Q: What does DFT (PBE) give for hexagonal NbMoN2 in P-6m2, no. 187?
A: The formation energy is -0.61 eV atom⁻¹.

Q: What does DFT (PBE) give for a sheet of CdF2 (+3.2% uniaxial strain along a shortest lattice vector, other dimensions held)?
A: The theoretical band gap is 3.78 eV.

Task: estimate the DFT (LDA) result for thiospinel Ti2CuS4 in Fd-3m, no. 227 (-2% biaxial strain parallel to (001)).
Answer: average volume per atom 16.4 Å³/atom
Measurements on unstrained Ti2CuS4 (Fd-3m) find a volume of 17.89 Å³/atom (293 K, diffraction).

Q: What does MACE-MPA-0 (machine-learned potential) give for cubic ZnCNi3 in Pm-3m, no. 221 (at the lattice parameters of MgCNi3)?
A: The lowest zone-center optical phonon frequency (negative if imaginary) is 102.8 cm-1.

Q: What does DFT (PBEsol) give for monoclinic Ga2NiS2Se2 in C2, no. 5?
A: The average volume per atom is 21.0 Å³/atom.

Q: What does GW (G0W0@PBE) give for MgO in F-43m?
A: The theoretical lowest direct band-gap energy E_dir is 5.996 eV.
Experimentally, MgO (Fm-3m) has a band gap of 7.77 eV.

Task: estimate the optB88-vdW result for rock-salt niobium monocarbide in Fm-3m, no. 225 (+0.8% biaxial strain parallel to (001)).
Answer: theoretical band gap 0.00 eV
In the lab, unstrained NbC (Fm-3m) shows a band gap of 0 eV (a metal, no gap).

Q: What does PBE0 give for Ta2NbPO10 in Pmm2 (on the lattice of Ta2NbVO10)?
A: The theoretical band gap is 2.44 eV.

Task: estimate the revTPSS result for BaEuTi2O6 in P4/mmm.
Answer: largest local spin magnetic moment μ_spin 6.314 μ_B

Q: What does DFT (PBEsol) give for TiCl2 in Fm-3m?
A: The average volume per atom is 19.0 Å³/atom.

Q: What does GFN1-xTB (tight binding) give for trigonal CSi2 in P3m1, no. 156?
A: The average volume per atom is 14.3 Å³/atom.

Q: What does DFT (LDA) give for CoMn2SnO6 in R3?
A: The N(E) within ~0.2 eV of EF is 0.462 states/eV per atom, the spin polarisation in the vicinity of the Fermi level is 87.79 % and the largest local spin magnetic moment μ_spin is 3.780 μ_B.

Task: estimate the PW91 result for CoZnO3 in R-3 (+1% uniaxial strain along [0001]).
Answer: largest local spin magnetic moment μ_spin 0.659 μ_B

Q: What does DFT (PBEsol) give for orthorhombic Mg2HgS2Se in Imm2, no. 44?
A: The average volume per atom is 24.5 Å³/atom.

Task: estimate the MACE-MPA-0 (machine-learned potential) result for monoclinic Pd2Co2GeSi3 in Pm, no. 6.
Answer: bulk elastic modulus 154 GPa

Task: estimate the PBE+D3(BJ) result for hexagonal GaBNSb in P-6m2, no. 187.
Answer: formation energy 0.62 eV atom⁻¹

Q: What does DFT (PBEsol) give for orthorhombic SnSi7 in Amm2, no. 38?
A: The lowest zone-center optical phonon frequency (negative if imaginary) is 56.06 cm-1.

Q: What does DFT (r2SCAN) give for rock-salt zirconium nitride in Fm-3m, no. 225?
A: The bulk elastic modulus is 265 GPa.
Experiment gives it a bulk modulus of 248 GPa.

Task: estimate the DFT (r2SCAN) result for trigonal Li2MnF6 (lithium hexafluoromanganate(IV)) in P-31m, no. 162.
Answer: net magnetic moment μ 0.33 Bohr magnetons per atom

Q: What does PBEsol+U give for tetragonal Ti2PbSrO6 in I4mm, no. 107?
A: The theoretical lowest direct band-gap energy E_dir is 2.362 eV.

Task: estimate the HSE06@PBE result for AlB3N4 in Pmm2 (at 3 GPa).
Answer: theoretical lowest direct band-gap energy E_dir 3.980 eV

Q: What does DFT (PBE) give for NbTa2Si6 in C2/m?
A: The theoretical band gap is 0.00 eV.

Task: estimate the DFT (PBEsol) result for monoclinic GeSi2 in Cm, no. 8 (-1% uniaxial deformation along [010]).
Answer: d_max from Ge to its first coordination shell 2.424 Å and average lateral strain 0.209 %

Q: What does PBE+U give for rhombohedral NbVLi2O6 in R-3, no. 148 (remark: doubtful)?
A: The directional harmonic mean hole mass ⟨1/mh*⟩⁻¹ is 0.776 m0.